Computed values

SrLaCuO₄ (No. 107) by LDA -> density of states within about 0.2 eV of the Fermi level 0.246 states/eV per atom
NiFe (No. 12), +1.6% [001] uniaxial strain by WC -> density of states within about 0.2 eV of the Fermi level 0.889 states/eV per atom, mean Fermi velocity 3.006 10⁵ m/s, spin polarisation near the Fermi level -60.43 %, largest spin moment on one atom 2.637 μB [experiment: unstrained NiFe (alloy, Fm-3m): ordered moment = 2.6 μB (for Fe, neutron diffuse scattering)]
Ga (Cmcm) by r2SCAN -> density of states within about 0.2 eV of the Fermi level 0.319 states/eV per atom, energy relative to the Cmce structure 74.21 meV/atom
WPb₂ (No. 180) by LDA -> density of states within about 0.2 eV of the Fermi level 0.717 states/eV per atom
Ga4N3As (Amm2), at 1.5 GPa by RPBE -> density of states within about 0.2 eV of the Fermi level 0.071 states/eV per atom
Si₄CGe₃ (No. 38), +1.6% [010] uniaxial strain by PBEsol (remark: doubtful) -> density of states within about 0.2 eV of the Fermi level 0.138 states/eV per atom
Ti₃Fe₅ (No. 229) by r2SCAN (remark: doubtful) -> density of states within about 0.2 eV of the Fermi level 0.456 states/eV per atom, spin polarisation near the Fermi level -21.42 %, largest spin moment on one atom 2.648 μB
Hf₂NbN₃ (No. 139) by PBE (remark: doubtful) -> density of states within about 0.2 eV of the Fermi level 0.368 states/eV per atom
TiSSe, two-dimensional (2D) nanosheet, uniaxial strain of +2.4% in the sheet plane, transverse to the shortest primitive vector by r2SCAN -> density of states within about 0.2 eV of the Fermi level 0.189 states/eV per atom, energy relative to the unstrained cell 4.230 meV/atom, uniaxial stress, positive in tension 1.714 N/m
fcc platinum by r2SCAN -> density of states within about 0.2 eV of the Fermi level 1.748 states/eV per atom, mean Fermi velocity 4.362 10⁵ m/s, shear modulus (Hill average) 48.91 GPa, Young's modulus (Hill average) 138.5 GPa, elastic constant C11 329.8 GPa, elastic constant C12 244.9 GPa [experiment: shear modulus = 62 GPa, Young's modulus = 168 GPa (293 K), C11 = 347 GPa (cubic, single crystal, 298 K), C12 = 250.7 GPa (single crystal, 300 K)]
fcc cobalt metal, +1.5% [111] uniaxial strain, lateral dimensions fixed by LDA -> density of states within about 0.2 eV of the Fermi level 1.259 states/eV per atom, mean Fermi velocity 3.468 10⁵ m/s, spin polarisation near the Fermi level -54.97 %, largest spin moment on one atom 1.503 μB, energy relative to the unstrained cell 3.716 meV/atom, uniaxial stress, positive in tension 7.049 GPa [experiment: Co (cubic close-packed (fcc), nanocrystalline, Fm-3m): ordered moment = 1.8 μB (film, 21.6 nm, for Co, 300 K, SQUID magnetometry)]
Ni₃Ir (No. 25) by r2SCAN -> density of states within about 0.2 eV of the Fermi level 1.352 states/eV per atom, mean Fermi velocity 2.275 10⁵ m/s, spin polarisation near the Fermi level -56.35 %, largest spin moment on one atom 0.835 μB
ordered Ga₀.₅Al₀.₅Sb (No. 8) by AM05 -> density of states within about 0.2 eV of the Fermi level 0.386 states/eV per atom
BaSrCuO₃ (No. 44), -2.25% equibiaxial strain in (001) by PBEsol -> density of states within about 0.2 eV of the Fermi level 0.122 states/eV per atom, energy relative to the unstrained cell 9.704 meV/atom, mean in-plane stress, positive in tension -4.439 GPa
Pd₄Co₂Si₃ (No. 38), moments aligned ferromagnetically by r2SCAN -> density of states within about 0.2 eV of the Fermi level 0.406 states/eV per atom, spin polarisation near the Fermi level -41.69 %, largest spin moment on one atom 1.028 μB
AlFe₂Si (No. 225) by WC -> density of states within about 0.2 eV of the Fermi level 0.762 states/eV per atom, mean Fermi velocity 3.261 10⁵ m/s
InCu3O2 (R-3m), at 5 GPa by LDA (VWN) -> density of states within about 0.2 eV of the Fermi level 0.106 states/eV per atom
VNbO₄ (No. 119), -0.5% equibiaxial strain in (100) by PBEsol -> density of states within about 0.2 eV of the Fermi level 0.583 states/eV per atom, spin polarisation near the Fermi level 89.83 %, largest spin moment on one atom 1.643 μB, energy relative to the unstrained cell 0.582 meV/atom, mean in-plane stress, positive in tension -1.130 GPa
CGeSi₄ (No. 44), +3% [100] uniaxial strain, lateral dimensions fixed by PBEsol -> density of states within about 0.2 eV of the Fermi level 0.097 states/eV per atom, uniaxial stress, positive in tension 5.323 GPa
GeScInSe₄ (No. 119), -3% [001] uniaxial strain by optB88-vdW -> density of states within about 0.2 eV of the Fermi level 0.196 states/eV per atom
LaPdRuSn₂ (No. 119), -1.6% [001] uniaxial strain by PBE -> density of states within about 0.2 eV of the Fermi level 0.810 states/eV per atom, energy relative to the unstrained cell 1.166 meV/atom, uniaxial stress, positive in tension -0.809 GPa
antifluorite Be₂Si, +1% equibiaxial strain in (001) by LDA -> density of states within about 0.2 eV of the Fermi level 0.127 states/eV per atom, energy relative to the unstrained cell 0.756 meV/atom, mean in-plane stress, positive in tension 0.964 GPa
Y₂V₂O₃S₃ (No. 115) by PBEsol -> density of states within about 0.2 eV of the Fermi level 0.431 states/eV per atom, spin polarisation near the Fermi level 67.96 %
Nb₂Ge₃C₅ (No. 160), fixed Nb₂Si₃C₅ cell by LAK -> density of states within about 0.2 eV of the Fermi level 0.327 states/eV per atom